First-principles data

With DFT (PBEsol), we obtain for SrCrO4 [P21/c] an energy of formation of -2.47 eV per atom. Measurements on it find a formation enthalpy of -1435 kJ/mol (monoclinic). Calculations on Mg3CdH2F6 [C2/m, monoclinic] with SevenNet-0 (machine-learned potential) yield an energy of formation of -2.34 eV per atom. With DFT (LDA), we obtain for Sc2Bi2As3I3 [C2/m] (remark: doubtful: it includes the strain energy of another functional's geometry) an energy of formation of -0.80 eV per atom. With RPBE, we obtain for Fe2CoPt2Mn2Ni [C2/m, monoclinic] (remark: doubtful: it includes the strain energy of another functional's geometry) an energy of formation of -0.07 eV per atom. With DFT (PBEsol), we obtain for CdSnPAs [R3m, rhombohedral] an energy of formation of 0.02 eV per atom. Calculations on CaTiO3 (calcium titanium oxide) [R-3, rhombohedral] with DFT (PBEsol) yield an energy of formation of -3.23 eV per atom. In the lab, CaTiO3 (Pnma) shows a formation enthalpy of -1661 kJ/mol (298 K, Kubaschewski's thermochemical tables). Calculations on AgCdAsS3 [Cc] with DFT (PBEsol) yield an energy of formation of -0.28 eV per atom. Calculations on HfCoSi [F-43m, cubic] with rev-vdW-DF2 (remark: doubtful: it includes the strain energy of another functional's geometry) yield an energy of formation of -0.59 eV per atom. Calculations on Mg3La3Tl2Ga [P-6, hexagonal] with DFT (PBE) yield an energy of formation of -0.42 eV per atom. With DFT (LDA), we obtain for PdSeS [Pca21] (remark: doubtful: it includes the strain energy of another functional's geometry) an energy of formation of -0.34 eV per atom. Calculations on PbZrSn2O8 [Cmm2, orthorhombic] with TPSS (remark: doubtful: it includes the strain energy of another functional's geometry) yield an energy of formation of -1.97 eV per atom. Calculations on HfZrNbN3 [Imm2, orthorhombic] with PET-MAD-S 1.6 (machine-learned potential) yield an energy of formation of -1.69 eV per atom.